DFT results

HfZr<sub>3</sub>Hg<sub>2</sub> [No. 99] / HSE06 / bulk modulus 112 GPa
ScAgO<sub>2</sub> [No. 194] / PBEsol / min. optical phonon freq. at Γ (imag. as negative) 38.00 cm⁻¹ / direction-averaged lattice contribution to the thermal conductivity at room temperature 20.67 W/(m·K) / κ<sub>ph</sub>(300 K) perpendicular to the c axis 16.89 W/(m·K) / c-axis lattice thermal conductivity at room temperature 28.23 W/(m·K) / direction-averaged lattice contribution to the thermal conductivity at room temperature with every element isotopically pure 20.75 W/(m·K)
InGa<sub>5</sub>P<sub>5</sub>Sb [No. 156], biaxially strained by +2.4% in the (0001) plane / SevenNet-0 (machine-learned potential) / min. optical phonon freq. at Γ (imag. as negative) 29.02 cm⁻¹
CaTiF<sub>6</sub> [No. 225] / HSE06+BSE / exciton binding energy (lowest direct state) 3.804 eV / spectral position of the lowest-energy bright exciton 4.570 eV / index of refraction n at a wavelength of 589 nm accounting for electron-hole attraction 1.558
Zr2Sn2PtS10 [P-3m1] / DD-r2SCANH / calculated energy gap 1.54 eV
MgHg<sub>3</sub>ZnTe<sub>5</sub> [No. 160] / PET-OMat-S (machine-learned potential) / atomic volume 35.0 Å3/atom
RuO2 [P42/mnm], +1% uniaxial strain along [100] / PBEsol / atomic volume 10.3 Å3/atom [observed: unstrained RuO2 (P42/mnm): volume = 10.45 Å³/atom (diffraction)]
ScBiO<sub>3</sub> [No. 9], (001)-plane biaxial strain: +3%, cell clamped out of plane / r²SCAN (remark: without LO-TO splitting) / top zone-centre optical mode 625 cm⁻¹
In<sub>3</sub>Au<sub>4</sub>Zn [No. 123] / HSE06 / DOS near E<sub>F</sub> (about ±0.2 eV) 0.341 states/eV per atom
YSi2TaO8 [I-4m2] / HSE06 (remark: doubtful: it includes the strain energy of another functional's geometry) / formation energy -3.08 eV per atom
Zn<sub>3</sub>MoO<sub>6</sub> [No. 146], biaxially strained by -2% in the (0001) plane / PET-MAD-S 1.6 (machine-learned potential) / strain-induced change in total energy 7.570 meV/atom / average in-plane normal stress (+ tensile, − compressive) -5.811 GPa
Mn<sub>2</sub>Co<sub>4</sub>Al<sub>3</sub>In<sub>3</sub> [No. 139] / MACE-MPA-0 (machine-learned potential) / arithmetic mean of the Voigt and Reuss shear moduli 53.95 GPa / aggregate Young's modulus Y (VRH) 142.2 GPa / elastic stiffness c11 213.0 GPa / elastic stiffness c12 63.90 GPa / elastic stiffness c13 116.5 GPa / elastic stiffness c33 154.9 GPa